Computed values

AlB2-type ScB$_2$ (uniaxial [0001] strain of -1.5%) was studied in DFT (r2SCAN), where its calculated E$_{gap}$ equals 0.00 eV. When unstrained ScB2 (P6/mmm) is measured, the band gap is 0 eV (a metal, no gap).
Zn$_2$Mg$_2$S$_3$Te (P3m1, #156) (lattice parameters set to Cd$_2$Zn$_2$S$_3$Te values) was studied in hybrid DFT (HSE06), where its calculated direct band gap equals 1.038 eV.
Within TM, Rb$_2$SCl$_4$IBr (I4mm, #107) is found to have a calculated E$_{gap}$ of 1.34 eV.
Cu$_5$Ag (P4/mmm, #123) (uniaxial [110] strain of -0.75%) was studied in DFT (LDA), where its density of states within about 0.2 eV of the Fermi energy equals 0.286 states/eV per atom.
Zn$_2$SrP$_2$ (P$\bar{3}$m1, #164) was studied in DFT (LDA), where its electron effective mass m* equals 0.32 m0.
Within optB88-vdW, Sn$_2$HfSe$_6$ (C2/m, #12) is found to have an average volume per atom of 27.1 A^3/atom.
Within M06, CsLiI2 (P4/nmm) (-1.5% uniaxial strain along [001]) is found to have a calculated E$_{gap}$ of 5.03 eV.
Within DFT (r2SCAN), Ba2N2H (C2/c) (+1% biaxial strain in the (001) plane) is found to have a unit cell dimension a of 14.32 angstrom, a cell parameter along the b axis of 4.293 angstrom, a unit-cell parameter c of 7.041 angstrom, a density of 4.788 g/cm³, a nearest-neighbor distance averaged over all atoms of 2.124 angstrom and a shortest N–X distance (X in the first shell) of 1.280 angstrom.
Within r2SCAN+D3(BJ), Cu4As (I4/m) is found to have an average volume per atom of 12.2 A^3/atom.
Within TM, Ca2PtSe (P4/mmm) is found to have a directional harmonic mean hole mass ⟨1/m$_h$*⟩⁻¹ of 0.255 m0.
Zn$_2$Rh$_3$Mo (P4/mmm, #123) was studied in PET-OMat-S (machine-learned potential), where its C$_{44}$ equals 122.8 GPa, its ν (Hill average) equals 0.307, its v$_L$ (polycrystal) equals 5.421 km s⁻¹, its polycrystalline shear wave velocity equals 2.862 km s⁻¹ and its elastic-constant Debye temperature T$_D$ equals 394.1 K.
Within r2SCAN+D3(BJ)-ATM, GaAlAg$_2$S$_4$ (I$\bar{4}$, #82) is found to have a calculated E$_{gap}$ of 2.08 eV.
Within DFT (PBEsol), CdZn5STe2Se3 (Cm) is found to have a v$_L$ (polycrystal) of 4.056 km s⁻¹, a polycrystalline shear wave velocity of 2.092 km s⁻¹ and an elastic-constant Debye temperature T$_D$ of 240.2 K.
Nb$_2$NiO$_6$ (C2/m, #12) was studied in PET-OMat-S (machine-learned potential), where its average volume per atom equals 12.7 A^3/atom. As measured, Nb2NiO6 (Pbcn) has a volume of 11.16 Å³/atom (diffraction).
Within HISS, Al$_2$Ir$_3$Ta (P4/mmm, #123) is found to have a density of states within about 0.4 eV of the Fermi energy of 0.236 states/eV per atom.
InZn$_2$Lu (Fm$\bar{3}$m, #225) was studied in DFT (LDA) (remark: without LO-TO splitting), where its top zone-centre optical mode equals 159 cm⁻¹.
AlB2-type CaSi$_2$ (P6/mmm, #191) was studied in hybrid DFT (HSE06), where its calculated E$_{gap}$ equals 0.00 eV. Experimentally, CaSi2 (6-layer polytype, R-3m) has a band gap of 0 eV (metallic, no gap).
K$_3$Cs$_3$Br$_2$ClI$_3$ (Cm, #8) was studied in DFT (r2SCAN), where its ω$_{max}$(Γ) of the simulation cell equals 115.9 cm⁻¹ and its mixing enthalpy with respect to R3m CsKBrI and R3m CsKClI equals 1.028 meV per atom.
ZnBe$_3$Se$_4$ (P$\bar{4}$3m, #215) (P = 10 GPa) was studied in vdW-DF3-opt1 (remark: without LO-TO splitting), where its top zone-centre optical mode equals 620 cm⁻¹.
Within HISS, IrFe$_4$ (I4/m, #87) is found to have a calculated E$_{gap}$ of 0.00 eV.
Within HISS, Sr$_3$SbBr$_3$ (Pm$\bar{3}$m, #221) is found to have an average volume per atom of 37.9 A^3/atom.
Within PBEsol+DMFT, Mo$_2$Ta$_3$Nb$_4$ (P$\bar{3}$m1, #164) is found to have a calculated E$_{gap}$ of 0.00 eV.
Within rev-vdW-DF2, In$_6$P$_4$SbAs (Cm, #8) (biaxially strained by -3% in the (010) plane) (remark: doubtful: the gap is so narrow that the bands may be crossed or inverted) is found to have a calculated E$_{gap}$ of 0.10 eV.
Within DFT (r2SCAN), Zr$_2$Ta$_3$TiN$_6$ (R32, #155) is found to have a density of 10.91 g/cm³, a nearest-neighbor distance averaged over all atoms of 2.197 angstrom, a unit cell dimension a of 5.228 angstrom, a unit-cell parameter c of 16.53 angstrom and an average distance from the Zr site to its 6 nearest neighbors of 2.261 angstrom.
Within BEEF-vdW, NbCoSi (F-43m) (+4.5% uniaxial strain along [111], other dimensions held) is found to have an E$_{strained}$ − E$_{unstrained}$ of 27.38 meV per atom and a uniaxial stress (tension positive) of 12.94 GPa.
In$_5$NP$_2$As$_2$ (R3m, #160) (biaxially strained by -2.4% in the (0001) plane) was studied in vdW-DF3-opt1, where its lowest optical phonon frequency at Γ (imaginary shown as negative) equals 28.87 cm⁻¹.
RuTaAs (F$\bar{4}$3m, #216) was studied in DFT (r2SCAN), where its directional harmonic mean hole mass ⟨1/m$_h$*⟩⁻¹ equals 0.617 m0, its isotropic shear modulus μ (Hill approximation) equals 72.55 GPa, its Young's modulus (Voigt–Reuss–Hill average) equals 194.9 GPa, its C$_{11}$ equals 283.2 GPa and its C$_{12}$ equals 169.0 GPa.
Within DFT (PBEsol), Ru$_4$CrNb$_3$ (Im$\bar{3}$m, #229) is found to have a lowest optical phonon frequency at Γ (imaginary shown as negative) of -34.27 cm⁻¹.
ZrYN$_2$ (C2/m, #12) was studied in DFT (r2SCAN), where its density of states within about 0.4 eV of the Fermi energy equals 0.242 states/eV per atom and its ω$_{max}$(Γ) of the simulation cell equals 541.9 cm⁻¹.
Ga$_4$Mn (Im$\bar{3}$m, #229) (+2% biaxial strain in (001), no Poisson relaxation) was studied in DFT (LDA), where its density of states within about 0.4 eV of the Fermi energy equals 0.522 states/eV per atom and its maximum local spin moment equals 0.930 μB. Measurements on Ga4Mn (Im-3m) find an ordered moment of 0.8 μB (for Mn, at 1.5 K, by neutron powder diffraction, on a polycrystal).
Within hybrid DFT (HSE06), InLi$_2$RbBr$_5$Cl (P1, #1) (P = 4 GPa) is found to have a calculated E$_{gap}$ of 4.38 eV.
LiRbS (P$\bar{6}$m2, #187) was studied in DFT (r2SCAN), where its average volume per atom equals 25.1 A^3/atom. Measurements on LiRbS (P4/nmm) find a volume of 23.67 Å³/atom (diffraction).